Computed values

[hybrid DFT (HSE06)] chromium disilicide (Fddd), [010]–[100] shear strain: +2.25%: lowest photon energy hν with α ≥ 10 μm⁻¹ = 1.429 eV, reflectance at 589 nm = 41.73 %, real refractive index (589 nm) = 4.465, k (589 nm) = 0.885, real refractive index (193 nm) = 3.278, k (193 nm) = 3.533; vs measured: CrSi2 (P6222): refractive index 5.3 (film, optical constants measured by Bost and Mahan)
[DFT (r2SCAN)] Hf2ZrSiS8 (P-42m): lowest photon energy hν with α ≥ 10 μm⁻¹ = 2.343 eV, reflectance at 589 nm = 31.58 %, real refractive index (589 nm) = 3.529, k (589 nm) = 0.346, real refractive index (193 nm) = 1.977, k (193 nm) = 2.070
[B3PW91] Mg4HgS5 (R-3m): lowest photon energy hν with α ≥ 10 μm⁻¹ = 3.916 eV, reflectance at 589 nm = 18.33 %, real refractive index (589 nm) = 2.497, k (589 nm) = 0.000, real refractive index (193 nm) = 3.269, k (193 nm) = 0.924
[hybrid DFT (HSE06)] PbMg2Cl6 (P-31m): lowest photon energy hν with α ≥ 10 μm⁻¹ = 5.353 eV, reflectance at 589 nm = 8.815 %, real refractive index (589 nm) = 1.845, k (589 nm) = 0.000, real refractive index (193 nm) = 2.336, k (193 nm) = 0.644
[DFT (PBEsol)] SrPbHf2O6 (Imm2), ε_biax = -1.5% in the (100) plane: lowest photon energy hν with α ≥ 10 μm⁻¹ = 3.881 eV, reflectance at 589 nm = 17.94 %, real refractive index (589 nm) = 2.470, k (589 nm) = 0.000, real refractive index (193 nm) = 2.408, k (193 nm) = 1.861
[evGW0@PBEsol] Al3B3N3SbP2 (P31m), ε_biax = -0.75% in the (0001) plane: lowest photon energy hν with α ≥ 10 μm⁻¹ = 3.353 eV, reflectance at 589 nm = 23.83 %, real refractive index (589 nm) = 2.906, k (589 nm) = 0.070, real refractive index (193 nm) = 2.506, k (193 nm) = 1.715
[DFT (r2SCAN)] Mg2AlBiO6 (R3): lowest photon energy hν with α ≥ 10 μm⁻¹ = 2.822 eV, reflectance at 589 nm = 16.53 %, real refractive index (589 nm) = 2.370, k (589 nm) = 0.018, real refractive index (193 nm) = 1.899, k (193 nm) = 0.165
[DFT (r2SCAN)] Bi2SiN2O2 (P-3m1), at the lattice parameters of Bi2CN2O2: lowest photon energy hν with α ≥ 10 μm⁻¹ = 1.650 eV, reflectance at 589 nm = 26.27 %, real refractive index (589 nm) = 2.903, k (589 nm) = 0.719, real refractive index (193 nm) = 2.106, k (193 nm) = 1.792